DFT results

Q: What does hybrid DFT (HSE06) give for the point defect Ti_{Co} (q = 0) (6-fold site) in inverse spinel cobalt orthotitanate (Imma) (28-atom host supercell) (remark: not the ground state)?
A: The calculated maximum gap around the Fermi energy is 1.579 eV, the calculated energy gap between occupied and unoccupied states is 0.941 eV, the total spin moment per cell is 19 μ_B and the largest local spin magnetic moment μ_spin is 2.685 μ_B.

Task: estimate the hybrid DFT (HSE06) result for a neutral At vacancy (site 2 of 4) in CdAt3 (C2) (32-atom cell).
Answer: calculated maximum gap around the Fermi energy 2.053 eV, total spin moment per cell 1 μ_B and largest local spin magnetic moment μ_spin 0.207 μ_B

Q: What does hybrid DFT (HSE06) give for Ba substituting for Cs in Cs2MgSnTe4 (I-42m) (1 in 8)?
A: The calculated maximum gap around the Fermi energy is 1.587 eV and the calculated energy gap between occupied and unoccupied states is 0.000 eV.

Task: estimate the hybrid DFT (HSE06) result for the point defect V_{Cs} (q = 0) in CsRhSe2 (R3m) (28-atom host supercell).
Answer: calculated maximum gap around the Fermi energy 1.848 eV and calculated energy gap between occupied and unoccupied states 0.000 eV

Task: estimate the HISS result for K2FeGeTe4 (I-42m).
Answer: calculated maximum gap around the Fermi energy 0.873 eV, calculated energy gap between occupied and unoccupied states 0.873 eV and largest local spin magnetic moment μ_spin 3.631 μ_B

Q: What does HSE06+D3(BJ) give for ordered HfS1.25Se0.75 (P3m1)?
A: The calculated maximum gap around the Fermi energy is 1.406 eV and the calculated energy gap between occupied and unoccupied states is 1.406 eV.

Task: estimate the CAM-B3LYP result for the point defect H_{i} (q = 0) in La3MoO6 (R-3) (40-atom host supercell) (remark: not the ground state).
Answer: calculated maximum gap around the Fermi energy 5.710 eV, calculated energy gap between occupied and unoccupied states 5.710 eV, total spin moment per cell 11 μ_B and largest local spin magnetic moment μ_spin 2.079 μ_B

Task: estimate the hybrid DFT (HSE06) result for the point defect S_{O} (next to 2 Ca, 1 La and 1 Nb) in Ca2LaNbO6 (R3) (sublattice concentration 1/18).
Answer: calculated maximum gap around the Fermi energy 4.158 eV and calculated energy gap between occupied and unoccupied states 4.158 eV

Task: estimate the DFT (r2SCAN) result for the point defect V_{Se} (q = 0) in ordered Cd0.25Hg0.25Zn0.5Se (P-42m) (32-atom host supercell).
Answer: calculated maximum gap around the Fermi energy 1.466 eV and calculated energy gap between occupied and unoccupied states 1.466 eV

Q: What does DFT (LDA) give for the point defect Cl_{i} (q = 0) in ZrSHCl (R3m) (28-atom host supercell)?
A: The calculated maximum gap around the Fermi energy is 1.839 eV and the calculated energy gap between occupied and unoccupied states is 0.000 eV.

Task: estimate the hybrid DFT (HSE06) result for the point defect Si_{P} in CuGa3P2Se2 (P-4m2) (dopant: Si, 25%).
Answer: calculated maximum gap around the Fermi energy 1.383 eV and calculated energy gap between occupied and unoccupied states 0.000 eV

Task: estimate the HSE12 result for the point defect I_{Te} in Al2Se2Te (I41md) (sublattice concentration 1/8).
Answer: calculated maximum gap around the Fermi energy 2.029 eV, calculated energy gap between occupied and unoccupied states 1.098 eV, total spin moment per cell 1 μ_B and largest local spin magnetic moment μ_spin 0.121 μ_B

Q: What does B3PW91 give for the point defect Ba_{K} (12-fold site) in K3CrO8 (I-42m) (sublattice concentration 1/6)?
A: The calculated maximum gap around the Fermi energy is 2.024 eV, the calculated energy gap between occupied and unoccupied states is 0.000 eV, the total spin moment per cell is 3 μ_B and the largest local spin magnetic moment μ_spin is 1.790 μ_B.

Task: estimate the r²SCANh result for the point defect N_{O} in Sr2FeTaO6 (Fm-3m) (sublattice concentration 1/24) (remark: not the ground state).
Answer: calculated maximum gap around the Fermi energy 1.314 eV, calculated energy gap between occupied and unoccupied states 1.314 eV, total spin moment per cell 19 μ_B and largest local spin magnetic moment μ_spin 4.151 μ_B
As measured, Sr2FeTaO6 (alloy, Pnma) has a band gap of 2.08 eV (nanostructure, diffuse reflectance).

Q: What does hybrid DFT (HSE06) give for Hf3ZrO8 (C2/m)?
A: The calculated maximum gap around the Fermi energy is 5.476 eV and the calculated energy gap between occupied and unoccupied states is 5.476 eV.

Q: What does hybrid DFT (HSE06) give for the point defect Cd_{Zn} (q = 0) in Zn2CdTe3 (Cmc21) (36-atom host supercell)?
A: The calculated maximum gap around the Fermi energy is 1.976 eV and the calculated energy gap between occupied and unoccupied states is 1.976 eV.

Q: What does hybrid DFT (HSE06) give for Tl substituting for In (site 1 of 2) in YSc2In3Se6 (C2/m) (1 in 9)?
A: The calculated maximum gap around the Fermi energy is 0.825 eV and the calculated energy gap between occupied and unoccupied states is 0.825 eV.

Task: estimate the hybrid DFT (HSE06) result for As substituting for S (site 2 of 3) in Y3CuSiS7 (P63) (1 in 14).
Answer: calculated maximum gap around the Fermi energy 1.225 eV, calculated energy gap between occupied and unoccupied states 0.660 eV, total spin moment per cell 1 μ_B and largest local spin magnetic moment μ_spin 0.289 μ_B

Q: What does hybrid DFT (HSE06) give for the point defect V_{Cd} (q = 0) in CdHg2Te3 (Pmm2) (24-atom host supercell)?
A: The calculated maximum gap around the Fermi energy is 0.545 eV and the calculated energy gap between occupied and unoccupied states is 0.000 eV.

Q: What does r²SCAN+D3(BJ) give for the point defect F_{O} (site 2 of 3) in Mg2CdSn3O6 (P1) (sublattice concentration 1/12)?
A: The calculated maximum gap around the Fermi energy is 1.554 eV and the calculated energy gap between occupied and unoccupied states is 0.000 eV.

Task: estimate the DFT (LDA) result for the point defect Re_{Cu} in Cu2O (dicopper oxide) (Pn-3m) (sublattice concentration 1/16) (remark: doubtful).
Answer: calculated maximum gap around the Fermi energy 0.287 eV
As measured, undoped Cu2O (Pn-3m) has a band gap of 2.17 eV (0 K).

Q: What does DFT (LDA) give for AcZnPO (R-3m)?
A: The calculated maximum gap around the Fermi energy is 0.824 eV and the calculated energy gap between occupied and unoccupied states is 0.824 eV.

Q: What does hybrid DFT (HSE06) give for Al6BAs7 (R3m)?
A: The calculated maximum gap around the Fermi energy is 1.086 eV and the calculated energy gap between occupied and unoccupied states is 1.086 eV.

Q: What does WC give for Ba3NiO4 (R-3c) (remark: doubtful)?
A: The calculated maximum gap around the Fermi energy is 0.990 eV.